Simulation summary

When Ga0.75Al0.25N (alloy, amorphous) is measured, the optical gap is 4.1 eV (film, from transmission cutoff near 300 nm, UV-visible transmission). Within WC, ordered Ga0.75Al0.25N in I-42m, tetragonal (under biaxial strain of +2.4% in the (001) plane) is found to have a calculated band gap of 2.0 eV.

KTiF2Cl2 in P4/mmm, tetragonal was studied in r2SCAN+SOC, where its calculated band gap equals 0.0 eV.

ScInAlN3 in P3m1 (+2% biaxial strain in the (0001) plane, other dimensions held) was studied in r2SCAN+rVV10, where its calculated band gap equals 2.1 eV.

Within DD-RSH-CAM, BeCdSSe in Pmc21, orthorhombic is found to have a calculated band gap of 3.4 eV.

Within HSE12, AgCdScSe3 in Cm, monoclinic is found to have a calculated band gap of 2.5 eV.

Within HISS, ZnScGaSe3Te in P1 is found to have a calculated band gap of 2.8 eV.

Zr2AgAuZn2 in P-6m2, hexagonal was studied in HISS, where its calculated band gap equals 0.0 eV.

Within HSE06, GePdNi2Si2 in P4mm, tetragonal is found to have a calculated band gap of 0.0 eV.

ScHfTaO6 in P42nm (+3% uniaxial strain along [100]) was studied in GW (G0W0 from r2SCAN), where its calculated band gap equals 5.1 eV.

Ba2AuIn3 in Cm, monoclinic was studied in MS-PBEl, where its calculated band gap equals 0.0 eV.

Within PBEsol, CuHg2GaTeS3 in P1, triclinic (remark: doubtful: the gap is so narrow that the bands may be crossed or inverted) is found to have a calculated band gap of 0.1 eV.

In the lab, Sc0.2Al0.8N (wurtzite, P63mc) shows a band gap of 5.4 eV (film, optical absorption). Within PBEsol, ordered Sc0.2Al0.8N in I-4m2, tetragonal (uniaxial strain ∥ [100]: -0.75%) is found to have a calculated band gap of 2.5 eV.

Ti3Mo2Pt in P4/mmm, tetragonal (P = 2 GPa) was studied in rev-vdW-DF2, where its calculated band gap equals 0.0 eV.

In4AlGaP2As4 in Cm, monoclinic (under biaxial strain of -0.75% in the (001) plane) was studied in PBE0 (remark: doubtful: the k-mesh, or the interpolation on it, may be too coarse), where its calculated band gap equals 1.6 eV.

ordered Ba0.5Sr0.5PtGaSn2 in Amm2, orthorhombic was studied in HSE06, where its calculated band gap equals 0.0 eV.

Within HISS+SOC, CdGa4P4Se in R3m, rhombohedral (+3.6% [1-100]/[11-20] shear strain) is found to have a calculated band gap of 2.3 eV.

VS2 in P63mc was studied in HSE06 (remark: doubtful), where its calculated band gap equals 0.4 eV.

Within DD-RSH-CAM, Sc2ZnGeO6 in R-3, rhombohedral is found to have a calculated band gap of 7.1 eV.

Within HSE06, ordered Mg0.5Zn0.5Se in R3m, rhombohedral (under biaxial strain of +3% in the (0001) plane) is found to have a calculated band gap of 2.4 eV.

Measurements on Mo (Im-3m) find a band gap of 0 eV (a metal, no gap). molybdenum in R-3m, rhombohedral was studied in HISS, where its calculated band gap equals 0.0 eV.

Experimentally, unstrained S (Fddd) has a band gap of 2.65 eV (direct). Within LDA, S in P3221 (+2.4% shear strain between [1-100] and [11-20]) is found to have a calculated band gap of 2.1 eV.

Within HSEsol, strontium digallide in I41/amd, tetragonal is found to have a calculated band gap of 0.0 eV.

When unstrained GaN (wurtzite, P63mc) is measured, the band gap is 3.39 eV (298 K). B1 gallium mononitride (under biaxial strain of +3% in the (110) plane) was studied in HISS, where its calculated band gap equals 2.0 eV.

Sc3As2S in Immm, orthorhombic (under biaxial strain of -3% in the (100) plane) was studied in LDA, where its calculated band gap equals 0.0 eV.

WNi2Al3 in P4/mmm, tetragonal was studied in HSE03+SOC, where its calculated band gap equals 0.0 eV.

Within WC, ordered Ba0.5Sr0.5Y2O4 in F-43m, cubic is found to have a calculated band gap of 3.5 eV.

Y6Zn3AlGa2 in Immm, orthorhombic (uniaxial strain ∥ [001]: +3.6%) was studied in HISS, where its calculated band gap equals 0.0 eV.

In experiments on unstrained SiC (15R, R3m), the band gap is 3.0 eV (indirect). Within r2SCAN+D3(BJ), 15R-carborundum (under biaxial strain of -0.8% in the (11-20) plane) is found to have a calculated band gap of 2.2 eV.

Within HSE06, Al2BAs3 in P3m1 (at 3 GPa) is found to have a calculated band gap of 1.3 eV.

Within DD-r2SCANH, ZnTlAlS3Te in P1, triclinic is found to have a calculated band gap of 2.0 eV.

ordered Cd0.5Zn0.5SnSb2 in I-4, tetragonal (P = 4.5 GPa) was studied in LDA, where its calculated band gap equals 0.0 eV.

ordered Mg0.25Hg0.75Se0.25Te0.75 in R3m, rhombohedral ((0001) biaxial strain, ε∥ = +1.6%, ε⊥ = 0) was studied in r2SCAN+D3(BJ)-ATM, where its calculated band gap equals 0.0 eV.